DFT results

Calculations on aluminum trihydride in R-3c, no. 167 (at p = 3 GPa) with HSE06@PBE yield a calculated band gap of 3.80 eV. As measured, AlH3 (R-3c) at ambient pressure has an optical gap of 3.72 eV (powder, UV-vis diffuse reflectance absorption edge).
Calculations on the indium aluminum oxide In3AlO6 in R32, no. 155 (R3-type order, 38% pairs of dissimilar atoms) with DFT (PBEsol) yield a volume of 11.6 Å³/atom.
Calculations on the tin copper oxide SnCuO2 in P4mm, no. 99 with rev-vdW-DF2 (remark: doubtful) yield a density of states within about 0.2 eV of the Fermi level of 0.300 states/eV per atom.
With DFT (PBEsol), we obtain for Zn2Sn3O8 in P63mc (-2% biaxial strain in the (0001) plane) a mean electron effective mass of 0.22 m_e.
Calculations on PdP2 in C2/c with DFT (PBEsol) yield a formation energy of -0.49 eV/atom.
Calculations on Zn2SSe in P-4m2, no. 115 (ε_biax = +1.5% in the (110) plane, all other strains zero) with HSE06@PBE yield a calculated smallest direct gap of 2.335 eV.
With rev-vdW-DF2, we obtain for thallium fluorosilicate in Fm-3m, no. 225 (ε_biax = -2% in the (111) plane) an energy relative to the unstrained cell of 1.700 meV/atom and a mean in-plane stress, positive in tension of -0.837 GPa.
Calculations on caesium magnesium bromide in P6_3/mmc, no. 194 (at the lattice parameters of CsCdBr3) with r2SCAN meta-GGA yield a hole mass (harmonic mean over directions) of 1.627 m_e.
With DFT (PBEsol), we obtain for rock-salt hafnium(IV) carbide in Fm-3m, no. 225 (ε_biax = -2% in the (001) plane) a density of states within about 0.2 eV of the Fermi level of 0.145 states/eV per atom, an energy relative to the unstrained cell of 20.03 meV/atom and a mean in-plane stress, positive in tension of -13.75 GPa.
Calculations on In6Ga2Te7S in Amm2, no. 38 with PET-OMat-S (machine-learned potential) yield a volume of 31.8 Å³/atom.
With DFT (PBE), we obtain for a 2D sheet of W2S3Te (remark: doubtful) an electron affinity of 3.31 eV.
With r²SCAN+rVV10, we obtain for H2NiO2 in P-3m1, no. 164 (at p = 0.5 GPa) a lowest optical phonon at the zone centre (negative if imaginary) of 335.3 cm⁻¹.
Calculations on Pb2CGe in P3m1 with r2SCAN meta-GGA (remark: doubtful: it includes the strain energy of another functional's geometry) yield a formation energy of 0.97 eV/atom.
With r2SCAN meta-GGA, we obtain for wurtzite gallium monoarsenide a volume of 22.7 Å³/atom. Experiment gives GaAs (F-43m) a volume of 22.59 Å³/atom (diffraction).
With DFT (PBEsol), we obtain for ScBN2 in R3, no. 146 a lattice constant a of 4.948 Å, a lattice constant c of 19.71 Å, a density of 2.996 g/cm³ and a mean distance to the nearest neighbour of 1.609 Å.
With PET-OMat-S (machine-learned potential), we obtain for In4PAs3 in R3m (+1.5% biaxial strain in the (0001) plane) a volume of 29.5 Å³/atom.
With PET-OMat-S (machine-learned potential), we obtain for AgFeC2O6 in R-3, no. 148 (remark: not the ground state) a bulk modulus of 78 GPa.
With GFN1-xTB (tight binding), we obtain for GeSi5N8 in R-3m, no. 166 (at p = 6 GPa) (remark: doubtful) a hole mass (harmonic mean over directions) of 3.148 m_e.
With HSE06 hybrid DFT, we obtain for HfSn2S3Se3 in P3m1, no. 156 a calculated band gap of 1.32 eV.
Calculations on the cesium gold copper chloride CsAuCuCl3 in Ama2, no. 40 with DFT (PBE) yield a formation energy of -0.87 eV/atom.
With DFT (PBEsol), we obtain for the Pt-Cd compound PtCd4 in Ccce, no. 68 a density of states within about 0.2 eV of the Fermi level of 0.408 states/eV per atom.
Calculations on the sodium lithium tantalum oxide NaLiTa2O6 in R32, no. 155 with MACE-MPA-0 (machine-learned potential) yield a volume of 11.6 Å³/atom.
With r2SCAN meta-GGA, we obtain for Sc2AlN3 in P-3m1 (-0.8% uniaxial strain along [0001]) an energy relative to the unstrained cell of 1.072 meV/atom and a uniaxial stress, positive in tension of -3.798 GPa.
With WC, we obtain for the Ru-Pt compound RuPt in P-6m2, no. 187 (ε_biax = -1.5% in the (11-20) plane) a calculated band gap of 0.00 eV.